Computed values

optB88-vdW run on Ag3PS4 (space group Pmn21), +1% biaxial strain in the (100) plane, other dimensions held finished: computed minimum vertical band gap = 0.918 eV; vs expt.: unstrained Ag3PS4 (Pmn21): band gap 2.43 eV (powder, diffuse reflectance)
PBEsol run on LiScSn2O6 (space group No. 146) finished: elastic stiffness c33 = 223.1 GPa, elastic stiffness c44 = 76.40 GPa, Voigt-Reuss-Hill Poisson ratio ν_VRH = 0.278, longitudinal wave velocity of the polycrystalline aggregate = 6.573 km s⁻¹, transverse wave speed cT in a polycrystalline solid = 3.646 km s⁻¹, Debye temperature (elastic) = 536.1 K
LDA run on CaBi2O4 (space group No. 12) (remark: doubtful: it includes the strain energy of another functional's geometry) finished: ΔHf = -2.0 eV atom⁻¹
r²SCAN run on SnSi3S8 (space group P-4) finished: mean κ_lat (T = 300 K) = 5.523 W/(m·K), lattice thermal conductivity perpendicular to the c axis at 300 K = 5.685 W/(m·K), lattice thermal conductivity parallel to c (300 K) = 5.200 W/(m·K), average lattice thermal conductivity of the isotopically pure crystal at 300 K = 5.611 W/(m·K)
HSE06 run on InAl4N2As3 (space group I-4m2) finished: electronic density of states near the Fermi level (within about 0.2 eV) = 0.071 states/eV per atom
LDA run on Ba2AuN (space group No. 160) finished: effective mass of electrons = 0.23 mₑ
SevenNet-0 (machine-learned potential) run on NdNiSi3 (space group No. 107) finished: K0 = 111 GPa
r²SCAN run on CoPdNi4 (space group No. 156) finished: computed Eg = 0.0 eV
r²SCAN run on Mg3Y6Al2In (space group No. 71) finished: lattice constant a = 5.240 Å, lattice parameter b = 7.427 Å, length of lattice vector c = 15.73 Å, density = 4.205 g cm⁻³, average nearest-neighbor distance = 3.186 Å, minimum first-shell coordination distance d_min of Mg = 3.178 Å
DD-RSH-CAM run on BaAl2O4 (barium aluminate) (space group No. 40), +1% equibiaxial strain in (001) finished: computed minimum vertical band gap = 7.761 eV; vs expt.: unstrained BaAl2O4 (P63): band gap 5.8 eV (approximate)
BEEF-vdW run on SnPt3S8 (space group No. 12) (remark: doubtful: it relaxed to a cell whose proportions differ from the given one's by over 8%) finished: ΔHf = -0.4 eV atom⁻¹
r²SCAN run on Zr5Ru3 (space group No. 123), -0.75% uniaxial strain parallel to [110] finished: strain averaged over the two transverse directions = 0.267 %
r²SCAN run on ZnAl4As4S (space group No. 160) finished: effective mass of electrons = 0.34 mₑ
r²SCAN run on GeSiC (space group P3m1), at 3 GPa finished: dilatation ΔV/V = -2.132 %
PET-OMAD-S (machine-learned potential) run on Ca2CdSi (space group Fm-3m) finished: mean atomic volume = 24 Å^3/atom
LDA run on Pd3Ag2AuO6 (space group P2/m) finished: computed Eg = 0.0 eV